Simulation summary

[MACE-MPA-0 (machine-learned potential)] Nb2Co3NiSi6 (R3m): elastic constant C44 = 57.49 GPa, Poisson's ratio (Hill average) = 0.343, longitudinal speed of sound in a polycrystal = 6.713 km/s, transverse speed of sound in a polycrystal = 3.283 km/s, elastic Debye temperature = 453.1 K
[PBEsol+DMFT] calcium ruthenium niobium oxide (Ca2RuNbO6) (C2/m): largest lasting moment of a d shell in the paramagnet = 0.883 μB, largest instantaneous moment of a d shell = 1.389 μB
[HSE06@PBE] Hg6TeS3Se2, nanosheet, isotropic in-plane strain of +2.4% (remark: doubtful): ionization potential = 5.89 eV
[PBEsol] intermetallic Mn2PtPdNi2 (P4/mmm): density of states within about 0.2 eV of the Fermi level = 1.042 states/eV per atom, spin polarisation near the Fermi level = -18.39 %, shear modulus (Hill average) = 64.95 GPa, Young's modulus (Hill average) = 174.1 GPa, elastic constant C11 = 277.6 GPa, elastic constant C12 = 112.7 GPa
[LDA] intermetallic Sc2AuIn8 (P4/mmm) (remark: doubtful: it includes the strain energy of another functional's geometry): formation energy = -0.30 eV per atom
[MACE-MPA-0 (machine-learned potential)] intermetallic Ta2CrMo (P4/mmm): volume = 16.1 Å³ per atom
[TM] CdTiTeO6 (P-31m): density of states within about 0.4 eV of the Fermi level = 0.396 states/eV per atom
[PBEsol] Mg5Se4Te (R3m): calculated smallest direct gap = 1.424 eV
[optB88-vdW] K2HfHF5 (Amm2), at 16 GPa: volume = 11.2 Å³ per atom
[PBEsol] intermetallic CaFeSn2 (Cmcm): density of states within about 0.2 eV of the Fermi level = 0.714 states/eV per atom, largest spin moment on one atom = 1.623 μB
[r2SCAN+D3(BJ)] hafnium oxide (HfO3) (Cmcm), biaxially strained by +1% in the (010) plane, cell otherwise fixed: mean electron effective mass = 0.99 electron masses
[r2SCAN+D3(BJ)] C28H16N2 (C2/c): calculated band gap = 1.61 eV
[MACE-MPA-0 (machine-learned potential)] Pt6SiSb (P4/mmm): lowest optical phonon at the zone centre (negative if imaginary) = -127.9 cm⁻¹
[r2SCAN] zirconium palladium silicide (ZrPdSi) (Pnma): lattice constant a = 6.636 Å, lattice constant b = 3.900 Å, lattice constant c = 7.612 Å, density = 7.612 g/cm³, mean distance to the nearest neighbour = 2.577 Å, shortest distance from Zr to its first shell of neighbours = 2.761 Å [measured: a = 6.59, b = 3.89, c = 7.57 Å (quoted from experiment, on the paper's own axes)]
[TASK] tungsten arsenide (W5As4) (I4/m), at the lattice parameters of W5P4: density of states within about 0.2 eV of the Fermi level = 0.306 states/eV per atom
[B3LYP] LaFCl2 (R3m): calculated smallest direct gap = 6.481 eV